## Zn3Cd2Te5 (R3m, No. 160), As_Te (site 4 of 5), on 1 of 20 sublattice sites
BEEF-vdW results
theoretical widest gap near the Fermi level: 0.791 eV
theoretical gap between filled and empty levels: 0.000 eV
experiment: Cd0.4Zn0.6Te (alloy, zincblende, F-43m): optical gap = 1.7 eV (film, direct, thermally evaporated, annealed at 400 C in Ar, UV-VIS-NIR spectroscopy)

## Mg5SrSe6 (C2/m, No. 12)
PBEsol results
volume: 22 Å³ per atom

## TaNbAsP (P1), Sn substituting for P (next to 2 Nb and 4 Ta), 1 in 12
r2SCAN results
lattice constant a: 3.398 Å
lattice constant b: 3.421 Å
lattice constant c: 17.58 Å
mean distance from the doped site to its 6 nearest neighbours: 2.709 Å
change in volume per atom: 1.334 %

## Mo5VTi2N4 (Pmm2, No. 25), Va_Mo[0] (site 1 of 5), 24 atoms per supercell, pure elements as reference
HSE06 results
remark: doubtful: it includes the strain energy of another functional's geometry
formation energy: 2.6 eV

## RhLaBa2 (P4/nmm, No. 129)
PET-OMat-S (machine-learned potential) results
lowest optical phonon at the zone centre (negative if imaginary): 17.97 cm⁻¹

## Pd4Cr (I4/m, No. 87)
HSEsol results
remark: not the ground state
density of states within about 0.2 eV of the Fermi level: 0.647 states/eV per atom
spin polarisation near the Fermi level: 67.32 %
largest spin moment on one atom: 3.654 μB

## YFeGe2 (R-3m), neutral Y vacancy, 32-atom cell
N12 results
remark: not the ground state; doubtful
net spin moment of the cell: 9.444 μB

## X1-lutetium monosilicate, Ge_Si, on 1 of 4 sublattice sites
HSE06 results
theoretical widest gap near the Fermi level: 5.935 eV
theoretical gap between filled and empty levels: 5.935 eV
experiment: undoped Lu2SiO5 (C2/c): optical gap = 6.6 eV (8 K)